Compound  Symmetry  System  Method  Mean atomic volume [Å^3/atom]  lab value
tetragonal Ba1 H8 Ru1  No. 97  -  r²SCAN  10.4  -
monoclinic O6 Rb1 V3  No. 11  -  r2SCAN+U  15.1  -
SrIrIn4  Fmmm  no spin  r²SCAN  25.2  -
hexagonal Cl5 K3 Ni1  No. 193  -  r2SCAN+U  25.1  -
orthorhombic O8 U3  No. 40  -  r2SCAN+U  15.3  O8 U3 (C222): volume 15.08 Å³/atom (diffraction)
orthorhombic Cr1 I2  No. 60  -  r2SCAN+rVV10  31.2  Cr1 I2 (Cmc21): volume 33.43 Å³/atom (diffraction)
CsGaS2-mC16  No. 15  -  GGA-PBE  33.1  volume 30.83 Å³/atom (diffraction)
cubic Pa3 Sn4  No. 220  -  GGA-PBEsol  26.5  -